First-principles data

At the SevenNet-l3i5+D3(BJ) (machine-learned potential) level, Ag2CdSiSe4 [I-42m, No. 121] (uniaxial strain ε = +0.5% along [001]) shows a V/N of 25.4 Å³/atom.

According to r2SCAN, MgHg4Se4Te [I-4m2, No. 119] ((001) in-plane biaxial strain of +1.2%) has a V/N of 30.1 Å³/atom.

According to PET-OMAD-S (machine-learned potential), CsLiZnTe2 [I-4m2, No. 119] has a V/N of 30.0 Å³/atom.

According to WC, cadmium hexafluorozirconate (CdZrF6) [Fm-3m, No. 225] (at a pressure of 16 GPa) has a V/N of 16.4 Å³/atom.

In the lab, CoIn2 (Fddd) shows a volume of 18.46 Å³/atom (diffraction). According to PET-OMat-S (machine-learned potential), CoIn2 [P4/mmm] has a V/N of 19.8 Å³/atom.

According to r2SCAN, β-TiCu3 (uniaxial strain ε = -0.5% along [100]) has a V/N of 12.6 Å³/atom.

According to EAM (force field), TiMo2Pt [Ama2, No. 40] has a V/N of 16.3 Å³/atom.

According to r2SCAN, CaYTeSe [Cm, No. 8] has a V/N of 27.5 Å³/atom.